Calculations on Ba3 Hf1 O9 Sn2 [P4/mmm] with HSE06@PBE yield a calculated bandgap energy of 3.14 eV.

With r2SCAN meta-GGA, we obtain for C1 Mo2 N3 Ti2 [Imm2] a calculated bandgap energy of 0.00 eV.

Calculations on scandium niobate [Cmmm] with BLYP yield a calculated E_g^dir of 2.288 eV. In experiments on ScNbO4 (monoclinic wolframite-type, P2/c), the band gap is 4.8 eV (powder, UV-vis diffuse reflectance).

Calculations on Al1 Ga2 N3 [P3m1] ((0001) in-plane biaxial strain of +4.5%) with DFT (PBEsol) yield a lattice parameter along the a axis of 3.294 Å, a length of lattice vector c of 7.584 Å, a density ρ of 4.858 g cm⁻³, a ⟨d_NN⟩ of 1.936 Å, a minimum first-shell distance around Ga of 1.951 Å and a distance from Ga to its farthest first-shell neighbor of 1.999 Å.

Calculations on Al1 Ga2 Li3 S3 Se3 [Cm] (cell parameters taken from In3AlGa2S3Se3) with r2SCAN meta-GGA yield a calculated E_g^dir of 1.611 eV.

Calculations on sodium niobate [R3m] ((0001) in-plane biaxial strain of +0.75%) with PBE+D3(BJ)-ATM+SOC yield an atomic volume of 12.6 Å³/atom. Experiment gives unstrained NaNbO3 (Pbcm) a volume of 11.88 Å³/atom (diffraction).

Calculations on cubic dititanium carbide ((001) in-plane biaxial strain of +1.5%) with GFN1-xTB (tight binding) yield an E_strained − E_unstrained of 5.382 meV atom⁻¹ and an average of the two in-plane principal stresses (tension taken as positive) of 4.040 GPa.

Calculations on Sn5MgO6 [P4mm] (-0.8% biaxial strain in the (001) plane) with r2SCAN+D3(BJ) yield a relative change in the (001) interplanar spacing of 0.729 %.